Calculated properties

crystal	symmetry	system	measured	theory	remark	result
WCu4Al3	No. 123	-	-	r2SCAN+SOC	-	electronic density of states near the Fermi level (within about 0.2 eV) 0.247 states/eV per atom
Ba2P	No. 225	-	-	rSCAN	-	electronic density of states near the Fermi level (within about 0.2 eV) 0.630 states/eV per atom; average band velocity magnitude at EF 3.944 10⁵ m/s
RuPtO4	No. 65	+2.4% biaxial strain in the (001) plane, other dimensions held	-	AM05	-	electronic density of states near the Fermi level (within about 0.2 eV) 0.682 states/eV per atom; total energy per atom referenced to zero strain 18.38 meV atom⁻¹; average of the two in-plane principal stresses (tension taken as positive) 11.53 GPa
MnRu2Sn	Fm-3m	-	ordered moment = 3.4 μB (for Mn, 15 K, neutron powder diffraction)	r2SCAN+rVV10	not the ground state	electronic density of states near the Fermi level (within about 0.2 eV) 0.775 states/eV per atom; average band velocity magnitude at EF 3.107 10⁵ m/s; spin polarisation of the electronic states near the Fermi level 84.32 %; maximum site-projected spin moment 3.579 Bohr magnetons
Ca2NiPdIn4	No. 38	-	-	LDA	-	electronic density of states near the Fermi level (within about 0.2 eV) 0.428 states/eV per atom
TaNi3	No. 194	-	-	HSE06	-	electronic density of states near the Fermi level (within about 0.2 eV) 0.356 states/eV per atom
MAX-phase Ta2GaC	-	+1.2% biaxial strain in the (0001) plane	-	PBEsol	-	electronic density of states near the Fermi level (within about 0.2 eV) 0.397 states/eV per atom; total energy per atom referenced to zero strain 3.824 meV atom⁻¹; average of the two in-plane principal stresses (tension taken as positive) 3.617 GPa
BaAuZnGa2	No. 119	-	-	LDA	-	electronic density of states near the Fermi level (within about 0.2 eV) 0.608 states/eV per atom
CaPdGe	No. 194	-	-	r2SCAN+SOC	-	electronic density of states near the Fermi level (within about 0.2 eV) 0.492 states/eV per atom
MoRu3	P63/mmc	-	-	HISS	-	electronic density of states near the Fermi level (within about 0.2 eV) 0.777 states/eV per atom
Sn3Ge2Si3	No. 156	at 2 GPa	-	LDA	-	electronic density of states near the Fermi level (within about 0.2 eV) 0.186 states/eV per atom
CaCrF6	No. 166	on the lattice of SrCrF6	-	SOGGA11	-	electronic density of states near the Fermi level (within about 0.2 eV) 0.989 states/eV per atom; spin polarisation of the electronic states near the Fermi level 100 %; maximum site-projected spin moment 1.948 Bohr magnetons
Ti3Mo3IrAl	No. 146	-	-	PBEsol	-	electronic density of states near the Fermi level (within about 0.2 eV) 0.747 states/eV per atom; shear modulus (VRH average) 100.8 GPa; Hill Young's modulus EH 260.7 GPa; C11 337.5 GPa; C12 138.6 GPa; C13 153.3 GPa
CuZn5	No. 155	-	-	LDA	-	electronic density of states near the Fermi level (within about 0.2 eV) 0.166 states/eV per atom
MgRhCuSn	F-43m	-	-	PBEsol	-	electronic density of states near the Fermi level (within about 0.2 eV) 0.404 states/eV per atom; average band velocity magnitude at EF 8.008 10⁵ m/s; shear modulus (VRH average) 35.32 GPa; Hill Young's modulus EH 97.08 GPa; C11 142.5 GPa; C12 121.9 GPa
BaAgZn2Ga	No. 44	at 2 GPa	-	r2SCAN	-	electronic density of states near the Fermi level (within about 0.2 eV) 0.415 states/eV per atom